Calculated properties

crystal	symmetry	case	functional	remark	result	experiment
8-formula-unit KTaO3 perovskite supercell with 1 Na substituted for K	-	stress-free, space group Pm-3m, pseudocubic axes a ≤ b ≤ c	PBEsol	not checked against measurements	lattice constant a 3.982 Å; lattice constant b 3.982 Å; lattice constant c 3.982 Å; volume per formula unit 63.13 Å³; mean bond angle at the anions that join octahedra 179.6 degrees	-
layered hexagonal phase of GaN containing zinc at 16.7% and silicon at 16.7% of the cation sites, constrained to stay flat	-	clamped to the wurtzite phase's (0001) plane at 0% biaxial strain, one quasi-random Ga32Zn8Si8N48 cell	r2SCAN	not checked against measurements	lattice constant a 3.155 Å; lattice constant c 5.127 Å	-
cation-codoped polar orthorhombic HfO2 containing Al (12.5% of cation sites) and W (6.25% of cation sites)	-	stress-free, one quasi-random Hf26Al4W2O64 cell	LDA	not checked against measurements	lattice constant a 5.164 Å; lattice constant b 4.919 Å; lattice constant c 4.960 Å	-
layered hexagonal phase of GaN containing magnesium at 8.33% and hafnium at 8.33% of the cation sites, constrained to stay flat	-	clamped to the wurtzite phase's (0001) plane at +2% biaxial strain, one quasi-random Ga40Mg4Hf4N48 cell	LDA	not checked against measurements	lattice constant a 3.267 Å; lattice constant c 4.754 Å	-
zinc blende ZnS doped with 25% Ca on the cation sites	-	stress-free, one quasi-random Zn36Ca12S48 cell	LDA	not checked against measurements	lattice constant a 5.461 Å	-
Be+Hf co-substituted rocksalt AlN (cation-site fractions: 8.33% Be, 8.33% Hf)	-	stress-free, one quasi-random Al40Be4Hf4N48 cell	LDA	not checked against measurements	lattice constant a 4.062 Å	-
layered hexagonal phase of AlN containing calcium at 16.7% and hafnium at 16.7% of the cation sites, constrained to stay flat	-	clamped to the wurtzite phase's (0001) plane at 0% biaxial strain, one quasi-random Al32Ca8Hf8N48 cell	r2SCAN+rVV10	not checked against measurements	lattice constant a 3.298 Å; lattice constant c 4.645 Å	-
cation-codoped polar orthorhombic Hf0.5Zr0.5O2 containing Zn (3.12% of cation sites) and W (3.12% of cation sites)	-	stress-free, one quasi-random Hf15Zr15ZnWO64 cell	PBEsol	not checked against measurements	lattice constant a 5.239 Å; lattice constant b 5.026 Å; lattice constant c 5.053 Å	-
(101)-oriented TiO2/SnO2 superlattice in the rutile structure	-	3 and 1 cation planes in turn, stress-free, space group Pc, the ideal rutile cell's axes	r2SCAN+rVV10	not checked against measurements; the rutile cell can't hold a distortion that may lower it	lattice constant a 4.625 Å; lattice constant b 4.635 Å; lattice constant c 3.025 Å; volume per formula unit 32.42 Å³; largest deviation of a cell angle from 90° 0.1 degrees	-
Al/Cl co-substituted polar orthorhombic ZrO2, Al at 3.12% of the cation sublattice and Cl at 1.56% of the anion sublattice	-	stress-free, one quasi-random Zr31AlO63Cl cell	LDA	not checked against measurements	lattice constant a 5.233 Å; lattice constant b 5.018 Å; lattice constant c 5.038 Å	-
Ruddlesden-Popper Sr4Zr3O10	-	(001) film at 0% biaxial strain, space group P21/c, the ideal Ruddlesden-Popper cell's axes a ≤ b	r2SCAN+rVV10	not checked against measurements; the Ruddlesden-Popper cell can't hold tilts that may lower it	lattice constant a 4.107 Å; lattice constant b 4.107 Å; lattice constant c 29.092 Å; volume per formula unit 245.32 Å³; mean bond angle at the anions that join octahedra 157.0 degrees; largest deviation of a cell angle from 90° 0.3 degrees	-
rock salt Zn0.67Mg0.33O with Sr on 16.7% of the cation sites	-	stress-free, one quasi-random Zn24Mg16Sr8O48 cell	PBEsol	not checked against measurements	lattice constant a 4.455 Å	-
cation-codoped polar orthorhombic ZrO2 containing Sc (12.5% of cation sites) and Mo (6.25% of cation sites)	-	stress-free, one quasi-random Zr26Sc4Mo2O64 cell	r2SCAN+rVV10	not checked against measurements	lattice constant a 5.272 Å; lattice constant b 5.043 Å; lattice constant c 5.070 Å	-
cubic rocksalt (B1) ZnO with 4.17% cobalt substitution on the cation sublattice	-	stress-free, one quasi-random Zn46Co2O48 cell	LDA	not checked against measurements	lattice constant a 4.210 Å	-
layered hexagonal (held flat) Al0.75Sc0.25N with As on 8.33% of the anion sites	-	stress-free, one quasi-random Al36Sc12N44As4 cell	PBEsol	not checked against measurements	lattice constant a 3.461 Å; lattice constant c 4.412 Å	-
CaAg2	Imma	-	PBEsol	-	lattice constant a 4.6464 Å; lattice constant b 7.1549 Å; lattice constant c 8.0455 Å	a = 4.68, b = 7.26, c = 8.14 Å (diffraction, on the paper's own axes)
held-flat layered hexagonal AlN with O on the anion sublattice (6.25% of sites) and compensating vacancies on the cation sublattice (2.08% of sites)	-	clamped to the wurtzite phase's (0001) plane at +3% biaxial strain, Al47N45O3 cell	LDA	not checked against measurements	lattice constant a 3.182 Å; lattice constant c 4.200 Å	-
flat-constrained layered hexagonal GaN with 4.17% P substitution on the anion sublattice	-	stress-free, Ga48P2N46 cell	PBEsol	not checked against measurements	lattice constant a 3.327 Å; lattice constant c 4.830 Å	-
layered hexagonal phase of AlN containing magnesium at 16.7% and zirconium at 16.7% of the cation sites, constrained to stay flat	-	clamped to the wurtzite phase's (0001) plane at 0% biaxial strain, one quasi-random Al32Mg8Zr8N48 cell	r2SCAN	not checked against measurements	lattice constant a 3.247 Å; lattice constant c 4.561 Å	-
ZnO with 25% cation-site Be doping in the layered-hexagonal (h-BN-type) phase, layers held planar	-	clamped to the wurtzite phase's (0001) plane at +3% biaxial strain, one quasi-random Zn36Be12O48 cell	r2SCAN+rVV10	not checked against measurements	lattice constant a 3.181 Å; lattice constant c 4.703 Å	-
polar orthorhombic (Pca21) ZrO2 with Y on 3.12% of the cation sites and Cl on 1.56% of the anion sites	-	stress-free, one quasi-random Zr31YO63Cl cell	r2SCAN+rVV10	not checked against measurements	lattice constant a 5.294 Å; lattice constant b 5.087 Å; lattice constant c 5.102 Å	-
zinc blende Zn0.67Mg0.33O doped with 4.17% Sr on the cation sites	-	stress-free, one quasi-random Zn30Mg16Sr2O48 cell	LDA	not checked against measurements	lattice constant a 4.532 Å	-
layered hexagonal phase of AlN containing gallium at 16.7% and lanthanum at 16.7% of the cation sites, constrained to stay flat	-	stress-free, one quasi-random Al32Ga8La8N48 cell	r2SCAN	not checked against measurements	lattice constant a 3.452 Å; lattice constant c 4.581 Å	-
layered hexagonal (held flat) Al0.75Sc0.25N with O on 6.25% of the anion sites and compensating vacancies on 2.08% of the cation sites	-	clamped to the wurtzite phase's (0001) plane at -1% biaxial strain, one quasi-random Al35Sc12N45O3 cell	r2SCAN	not checked against measurements	lattice constant a 3.193 Å; lattice constant c 4.538 Å	-